First-principles data

[rev-vdW-DF2] Al1 Ga1 O3 in R3m, No. 160, under 1.5 GPa: calculated band gap = 2.7 eV; vs measured: Al1 Ga1 O3 (alloy, R-3c): band gap = 6.45 eV (film, XPS energy-loss onset)
[r2SCAN+rVV10] Ga2 Mg3 Rh1 in Immm, No. 71: density of states within about 0.2 eV of the Fermi level = 0.433 states/eV per atom
[r²SCAN] Nb3 Ni1 in Pm3̄n, No. 223: density of states within about 0.2 eV of the Fermi level = 1.058 states/eV per atom, shear modulus (Hill average) = 84.21 GPa, Young's modulus (Hill average) = 220.4 GPa, elastic constant C11 = 363.6 GPa, elastic constant C12 = 105.9 GPa, elastic constant C44 = 62.94 GPa
[r2SCAN+D4] Be2 Cu1 Ga1 S4 in I4̄2m, No. 121: energy of formation = -1.0 eV/atom
[r²SCAN] Ca1 F4 Pb1 in P4/mmm, No. 123: volume = 15 Å³/atom
[optPBE-vdW] K2 Pt1 Sb2 in Cmcm, No. 63: calculated smallest direct gap = 0.216 eV
[GGA-PBEsol] KGaSe2 in I-42d: lowest optical phonon at the zone centre (negative if imaginary) = 44.90 cm⁻¹, mean electronic relative permittivity = 5.561, long-wavelength refractive index (mean over directions) = 2.358
[r2SCAN+SOC] Ag4 Hf1 Mg1 in Cmmm, No. 65, under 1.5 GPa: volume = 18 Å³/atom
[PET-OMat-S (machine-learned potential)] Hf2 In1 Pd1 in P4/mmm, No. 123: shear modulus (Hill average) = 38.29 GPa, Young's modulus (Hill average) = 102.9 GPa, elastic constant C11 = 134.7 GPa, elastic constant C12 = 98.79 GPa, elastic constant C13 = 89.33 GPa, elastic constant C33 = 161.1 GPa
[r²SCAN] P3 Pb1 Sb1 Sn2 Zn1 in P1, No. 1, (100) biaxial strain, ε = -0.5%: lattice constant a = 6.050 Å, lattice constant b = 6.158 Å, lattice constant c = 6.852 Å, density = 5.497 g/cm³, mean distance to the nearest neighbour = 2.535 Å, shortest distance from Pb to its first shell of neighbours = 2.842 Å
[r²SCAN] Pd4TeSe7 in P3m1: energy of formation = -0.3 eV/atom
[GW (G0W0 from r2SCAN)] MgZnCd2Te4 in Cm, +1.5% biaxial strain in the (010) plane: calculated band gap = 2.1 eV
[GGA-PBEsol] La1 Pd1 Pt1 Y1 in F4̄3m, No. 216: energy of formation = -0.9 eV/atom
[PET-OMat-S (machine-learned potential)] Au3 Cs1 Na2 in P4/mmm, No. 123: volume = 28 Å³/atom
[LDA] Hg3 Mn1 Se4 in P4̄2m, No. 111: net moment = 0.0 μB/atom
[r²SCAN] Mg1 Ti2 W1 in P4/mmm, No. 123: energy of formation = 0.0 eV/atom
[GGA-PBEsol] Ag2 Al1 Ba1 in R3̄m, No. 166: phonon-limited resistivity at 300 K = 20 μΩ cm
[r²SCAN] Al1 In3 Sb4 in P3m1, No. 156 (remark: without LO-TO splitting): top optical phonon = 308 cm-1
[GGA-PBEsol] Cu1 Li1 Sc2 Te4 in I4̄2m, No. 121: bulk modulus = 36 GPa
[GGA-PBEsol] MgCdTe2 in Cm: volume = 34 Å³/atom
[LDA] Hf1 Pd1 Si1 in P6̄2m, No. 189 (remark: doubtful: it includes the strain energy of another functional's geometry): energy relative to the Pnma structure = 49.77 meV/atom
[r²SCAN] K1 Li1 O4 S1 in I4̄, No. 82: lattice constant a = 5.401 Å, lattice constant c = 7.560 Å, density = 2.140 g/cm³, mean distance to the nearest neighbour = 1.725 Å; vs measured: K1 Li1 O4 S1 (P63): density = 2.393 g/cm³
[r2SCAN+SOC] In1 Ta3 in Pm3̄n, No. 223, under 6 GPa: volume = 18 Å³/atom
[N12-SX] Ge4 Se1 Te3 in P4/mmm, No. 123: calculated smallest direct gap = 0.356 eV